| compound | symmetry | functional | result | experiment |
|---|---|---|---|---|
| Ge2SeS | P-1 | HSE | theoretical smallest direct band-gap energy E_g,dir 1.54 eV | Ge2SeS (alloy, Pnma): smallest direct gap = 1.38 eV (polarised absorption and photoreflectance) |
| FeAlTiO5 | C2/m | r2SCAN+U | maximum magnetic moment on an individual atom 3.81 μ_B; μ_0M_s 0.00 T; energy by which FM order is favored over the best competing order -58 meV per magnetic atom | - |
| AgInI4 (100) | I-4 | r2SCAN+rVV10 | specific surface energy 0.18 J m⁻² | - |
| Ge2As2Te5 | P-3m1 | G0W0@HSE06 with spin-orbit coupling | E_inv (G0W0, negative for inverted bands) 0.44 eV; classification margin from one-shot GW 0.44 eV | - |